C10H14Cl2MnN2O2 (P-1): theory against experiment

Volume: calculated: r2SCAN+rVV10 9.96 Å³/atom | experiment: 10.40 Å³/atom (150 K, diffraction)